Within a calculation of Ce³⁺'s light (r²SCAN+U ΔSCF and a learned potential's force constants), YAG (yttrium aluminium garnet) (space group No. 230) is found to have a width of each of the two Ce³⁺ emission bands at room temperature of 263 meV.
Ba$_{2}$CdB$_{6}$O$_{12}$ (space group No. 148) was studied in a calculation of Ce³⁺'s light (PBEsol ΔSCF and a learned potential's force constants), where its width of each of the two Ce³⁺ emission bands at room temperature equals 217 meV.
Sr$_{2}$SiS$_{4}$ (space group No. 11) (site: Sr1) was studied in a calculation of Ce³⁺'s light (r²SCAN+U ΔSCF and a learned potential's force constants), where its width of each of the two Ce³⁺ emission bands at room temperature equals 230 meV.